Ba2CaMg [Imm2, no. 44]; LDA; calculated band gap: 0.0 eV
BaRh [P63/mmc, no. 194]; HSE06; formation energy: -0.2 eV per atom
C3HfSi2 [Imm2, no. 44]; SevenNet-0 (machine-learned potential); lowest optical phonon at the zone centre (negative if imaginary): 145.4 cm⁻¹
CrFe2Ti [P4/mmm, no. 123]; PBEsol (remark: without LO-TO splitting); highest zone-center phonon: 317 cm⁻¹
Al2As3Ga3P2 [R3m, no. 160]; AM05; calculated smallest direct gap: 1.136 eV
AlInN2 [P-4m2], +3% uniaxial strain along [100], other dimensions held; SOGGA11; energy relative to the unstrained cell: 9.951 meV/atom; uniaxial stress, positive in tension: 8.244 GPa
corundum-type gallium oxide, under uniaxial strain of +4.5% in the [1-100] direction, other dimensions fixed; PBEsol; lowest optical phonon at the zone centre (negative if imaginary): 135.5 cm⁻¹; mean electronic relative permittivity: 4.665; long-wavelength refractive index (mean over directions): 2.160; vs lab value: Ga2O3 (R-3c): refractive index 2.01 (film, 269 nm, at 633 nm, spectroscopic ellipsometry); unstrained Ga2O3 (α, corundum, R-3c): electronic permittivity 3.69
SSe2Te3Zn6 [Pm, no. 6]; PBEsol (remark: doubtful); mean electronic relative permittivity: 8.238; long-wavelength refractive index (mean over directions): 2.870
α-magnesium sesquicarbide, -3.6% (001) biaxial strain; BEEF-vdW; energy relative to the unstrained cell: 20.50 meV/atom; mean in-plane stress, positive in tension: -6.922 GPa
BaMg2N2 [P-3m1, no. 164]; r²SCAN0; calculated smallest direct gap: 3.223 eV
AuHfZr4 [P4/mmm, no. 123]; LDA+SOC; density of states within about 0.2 eV of the Fermi level: 1.148 states/eV per atom
Cu3Mg2Zn3 [Amm2, no. 38]; PBEsol; phonon-limited resistivity at 300 K: 7 μΩ cm
MgCu2Te2 [R-3m]; PET-OMAD-S (machine-learned potential); elastic constant C11: 91.47 GPa; elastic constant C12: 41.91 GPa; elastic constant C13: 34.94 GPa; elastic constant C33: 128.4 GPa; elastic constant C44: 0.32 GPa
GaPdV [P-62m, no. 189]; r²SCAN; density: 8.523 g/cm³; mean distance to the nearest neighbour: 2.635 Å; lattice constant a: 7.349 Å; lattice constant c: 2.838 Å; mean distance from the Pd site to its 11 nearest neighbours: 2.699 Å
Br3CsK2 [P-3m1, no. 164]; PBEsol; formation energy: -1.9 eV per atom
Ag2Au2BaCa [P-3m1, no. 164]; HSE06; density of states within about 0.2 eV of the Fermi level: 0.283 states/eV per atom; shear modulus (Hill average): 18.20 GPa; Young's modulus (Hill average): 48.26 GPa; elastic constant C11: 89.01 GPa; elastic constant C12: 56.41 GPa; elastic constant C13: 23.65 GPa
Al3N2Sb [P3m1, no. 156]; PBEsol; lowest optical phonon at the zone centre (negative if imaginary): -40.55 cm⁻¹
Ba2F2Nb2OSe2 [I4/mmm, no. 139]; HSE06; volume: 19 Å³ per atom
Sc3Ni [Immm]; PET-OMat-S (machine-learned potential); volume: 20 Å³ per atom
Cu7Te [Fm-3m, no. 225]; HSE06; density of states within about 0.2 eV of the Fermi level: 0.318 states/eV per atom
BaSb2O6 [P4/mmm], +1% biaxial strain in the (001) plane; HSE06 (remark: without LO-TO splitting); highest zone-center phonon: 940 cm⁻¹
Ca2FeO6W [Fm-3m, no. 225]; r²SCAN (remark: without LO-TO splitting); highest zone-center phonon: 849 cm⁻¹
MoO8V2 [Cmm2, no. 35], -2.25% uniaxial deformation along [010]; r²SCAN (remark: without LO-TO splitting); highest zone-center phonon: 1028 cm⁻¹
HfS8SnV2 [P2/m, no. 10], in the SnHfNb2S8 lattice; HSE06+D3(BJ) (remark: doubtful: the cell isn't fully relaxed); calculated band gap: 0.0 eV